Computed values

Al2YBiO6 [Cm, no. 8]
functional: HSE06
calculated band-gap energy: 3.90 eV

IrCo [P-3m1], (10-11) surface, 6.6 Å film
functional: PBEsol+DMFT
calculated band-gap energy: 0.00 eV

V2MoMn [Fm-3m, no. 225], (110)-oriented surface, 4.2 Å slab
functional: HSE06
calculated band-gap energy: 0.00 eV

Tl2MnSiSe4 [I-42m]
functional: PBEsol+SOC
remark: not the ground state; doubtful: the gap is so narrow that the bands may be crossed or inverted
calculated band-gap energy: 0.08 eV

Rh5Ni [P4/mmm, no. 123], (110)-oriented surface, 3.8 Å slab
functional: HSE12
calculated band-gap energy: 0.00 eV

SbInO3 [R3c, no. 161]
functional: LDA
calculated band-gap energy: 2.45 eV

K2PdS2 [Pbam, no. 55]
functional: PBEsol+DMFT
calculated band-gap energy: 1.55 eV

NiTi2O5 [Cmcm, no. 63], (001)-oriented surface, 4.9 Å slab
functional: HISS
calculated band-gap energy: 5.30 eV

Ba2GeO4 [Ama2, no. 40]
functional: HSE06
calculated band-gap energy: 5.29 eV

Zr5FeZn4 [P4/mmm], (110) surface, 9.2 Å film
functional: HSE06
calculated band-gap energy: 0.00 eV

CuAg5As2S8 [C2, no. 5]
functional: rMS-RPBEl
calculated band-gap energy: 0.55 eV

Au2Cu [I4/mmm, no. 139], (001)-oriented surface, 17.2 Å slab
functional: HSE06
calculated band-gap energy: 0.00 eV

Cs2AgNbS4 [Fddd, no. 70], (010)-oriented surface, 17.6 Å slab
functional: r2SCAN
calculated band-gap energy: 1.88 eV

PdZrAs2 [P4/nmm, no. 129], (100)-oriented surface, 13.5 Å slab
functional: PBEsol
calculated band-gap energy: 0.00 eV

CuSn2 [Fm-3m, no. 225], (111)-oriented surface, 7.4 Å slab
functional: HSE06
calculated band-gap energy: 0.00 eV

Au7Ag2 [P-31m, no. 162], (10-10)-oriented surface, 8.6 Å slab
functional: HSE06
calculated band-gap energy: 0.00 eV

Hf2Ni4ZnAl [P-3m1, no. 164], (10-10)-oriented surface, 7.0 Å slab
functional: r²SCAN+rVV10
calculated band-gap energy: 0.00 eV

Hf2Mn3Fe, thin (10-10)-oriented layer, ~12 Å thick, indexed on the ordered crystal's axes, outermost Mn replaced by Ti
functional: PBEsol
calculated band-gap energy: 0.00 eV

VNi2Zn [P4/mmm], (110) surface, 7.2 Å film
functional: HISS
calculated band-gap energy: 0.00 eV

NaAlSi [P4/nmm], (100) surface, 12.3 Å film
functional: PBEsol
calculated band-gap energy: 0.00 eV
lab value: bulk NaAlSi (P4/nmm): band gap = 0 eV (a metal, no gap)

V2MoS6 [C2/m, no. 12], 2D slab, 2 layers thick
functional: r2SCAN
calculated band-gap energy: 0.00 eV

WMoS4 [Cmm2], sheet, 1 layer
functional: HSEsol
calculated band-gap energy: 2.20 eV
lab value: WMoS4 (alloy, P63/mmc): band gap = 2.2 eV (1 layer, 300 K, scanning tunnelling spectroscopy)

Ba2SiO4 [P2_1/m, no. 11]
functional: LDA
calculated band-gap energy: 4.25 eV

InBi [P4/nmm, no. 129], (101)-oriented surface, 10.4 Å slab
functional: vdW-DF3-opt1
calculated band-gap energy: 0.00 eV

MgCoO3 [R-3, no. 148], (0001)-oriented surface, 18.0 Å slab
functional: r²SCAN+rVV10
calculated band-gap energy: 0.00 eV

InP, thin (110)-oriented layer, about 10 Å thick, with nitrogen in place of the outermost phosphorus
functional: PBEsol
remark: doubtful: the gap is so narrow that the bands may be crossed or inverted
calculated band-gap energy: 0.12 eV

MoCo2Pt, (100) film, about 7 Å thick
functional: r2SCAN
calculated band-gap energy: 0.00 eV

AcCN2F [P2_1/m, no. 11], (010)-oriented surface, 6.2 Å slab
functional: HISS
calculated band-gap energy: 4.83 eV

AlIn2N2Sb [Cm, no. 8]
functional: HSE06
calculated band-gap energy: 0.00 eV

MgZnO2 [I4_1/amd, no. 141]
functional: SCAN
calculated band-gap energy: 2.52 eV
lab value: Mg0.5Zn0.5O (alloy): band gap = 4.5 eV (film)

Co3Ni [Pm-3m, no. 221], (111)-oriented surface, 10.0 Å slab
functional: HSE06
calculated band-gap energy: 0.00 eV

Cs2Rb2AsI [Cm, no. 8]
functional: HSE06
calculated band-gap energy: 0.22 eV